[HSE06] SrTeO4 (strontium tellurate) (C2/c), neutral Sr-on-Te antisite, 24 atoms per supercell (remark: doubtful: two programs disagree under PBEsol): calculated widest gap near the Fermi level = 1.911 eV, largest spin moment on one atom = 1.039 μB
[HISS] Bi2CuO4 (copper bismuth oxide) (I4/mmm), (100)-oriented surface, t_film = 5.9 Å (remark: doubtful): work function = 4.85 eV [lab value: Bi2CuO4 (P4/ncc): work function = 5.79 eV (film, UPS secondary-electron cutoff)]
[rVV10] MgAg2Sn intermetallic (P4/mmm), Pb dopant on a Sn site, on 1 of 8 sublattice sites (remark: doubtful: it includes the strain energy of another functional's geometry): substitution energy = 0.36 eV
[HLE17] niobium ruthenium germanide (NbRu3Ge2) (P4/mmm), neutral vacant Ge site, 24 atoms per supercell: density of states within about 0.4 eV of the Fermi level = 0.662 states/eV per atom
[rigid-ion Morse (force field)] alpha-PbO2-type tin dioxide, (110)-oriented surface, t_film = 7.3 Å: surface energy = 1.97 J/m²
[r²SCAN+SOC] ScZrRh6 intermetallic (P4/mmm), neutral vacant Rh site (site 2 of 2), 32-atom simulation cell, with respect to the elemental phases (remark: doubtful: it includes the strain energy of another functional's geometry): formation energy = 2.16 eV
[PBEsol+D3(BJ)] InGaAl2N4 (I-42m), neutral Ga vacancy, 32-atom cell, from the pure elements (remark: doubtful: it includes the strain energy of another functional's geometry): formation energy = 7.83 eV
[optB88-vdW] calcium mercury bromide (CaHgBr2) (R-3m), (11-20)-oriented surface, t_film = 10.4 Å: ionization potential = 5.85 eV
[PET-MAD-S 1.6 (machine-learned potential)] Pd2AuCu2 intermetallic (C2/m): lowest optical phonon at the zone centre (negative if imaginary) = 97.30 cm⁻¹
[vdW-DF3-opt1] calcium rhodium phosphide (CaRhP) (P2_13): density of states within about 0.4 eV of the Fermi level = 0.312 states/eV per atom
[r²SCAN] Zn2HfSiO6 (R3): energy of mixing from ZnHfO3 and ZnSiO3 in the R3c structure = -7.997 meV/atom
[r²SCAN] V4Cr5 intermetallic (I4/mmm), (100)-oriented surface, t_film = 8.6 Å: mean distance to the nearest neighbour = 2.383 Å, distance between the film's outermost nuclei = 7.097 Å, shortest distance between two atoms = 2.148 Å
[rVV10] titanium molybdenum sulfide (Ti2Mo3S10) (Cm): volume = 18.7 Å³ per atom
[GGA-PBEsol] indium gallium aluminum nitride (InGa2Al5N8) (P3m1), neutral Ga-on-In antisite, 64-atom simulation cell, with respect to the elemental phases: formation energy = -1.86 eV
[LDA] zirconium vanadium telluride (ZrV2Te6) (C2/m) (remark: doubtful: it includes the strain energy of another functional's geometry): formation energy = -0.44 eV per atom
[r²SCAN+D3(BJ)] Bi4As4Se8Te3S (Pm) (remark: doubtful: it includes the strain energy of another functional's geometry): formation energy = -0.17 eV per atom
[HSE06] Pb2SSe (P4/nmm), (100) surface, 13.0 Å film: calculated smallest direct gap = 1.539 eV [lab value: bulk PbS0.5Se0.5 (alloy, Fm-3m): band gap = 0.33 eV (300 K)]
[r²SCAN] CaLa5S8 (I-4), Gd substituting for La (site 1 of 2), 1 in 10: substitution energy = 0.47 eV
[GGA-PBEsol] Rb2SeF4Br2 (I4/mmm), Ba dopant on a Rb site, on 1 of 8 sublattice sites (remark: doubtful): net spin moment of the cell = 0.333 μB, largest spin moment on one atom = 0.025 μB
[r²SCAN] titanium manganese gallium carbide (TiMnGaC) (P6_3mc), (10-10)-oriented surface, t_film = 12.8 Å: net magnetic moment = 0.74 μB per atom
[r²SCAN+rVV10] TaSiTe (P4/nmm): lattice constant a = 3.519 Å, lattice constant c = 10.13 Å
[r²SCAN] Ta4SnC2As (P-6m2): calculated band gap = 0.00 eV
[MACE-MPA-0 (machine-learned potential)] V3Mo2Rh intermetallic (P4/mmm) (remark: without LO-TO splitting): highest zone-center phonon frequency = 308 cm⁻¹
[LDA] AlSn4 intermetallic, slab model of the (001) surface, thickness t ≈ 13 Å: work function = 4.26 eV
[GGA-PBEsol] Ga2Te5 (digallium pentatelluride) (I4/m), Nb dopant on a Ga site, 6.25% Nb doping: calculated gap between filled and empty levels = 0.000 eV
[r²SCAN] HgBiAs, (11-20) film, about 8 Å thick, with Cd for the outermost Hg: calculated band gap = 0.42 eV
[r²SCAN+D4] antifluorite potassium polonide, (111)-oriented surface, t_film = 4.8 Å: ionization potential = 3.51 eV
[AM05] TaAlN2 (P3m1), (11-20) surface, 9.3 Å film: work function = 3.22 eV
[r²SCAN] titanium gallium carbide (Ti4GaC2) (Cmcm), neutral vacant Ti site (4-fold site), 42 atoms per supercell: density of states within about 0.4 eV of the Fermi level = 0.509 states/eV per atom
[rVV10] molybdenum tungsten sulfide (Mo3WS8) (Imm2): volume = 18.6 Å³ per atom
[r²SCAN] Al4AsSb3 (P3m1), (11-20)-oriented surface, t_film = 8.5 Å: calculated band gap = 1.61 eV
[BEEF-vdW] uranium copper antimonide (UCuSb2) (P4/nmm), (101)-oriented surface, t_film = 7.8 Å (remark: doubtful: it includes the strain energy of another functional's geometry): surface energy = 0.84 J/m²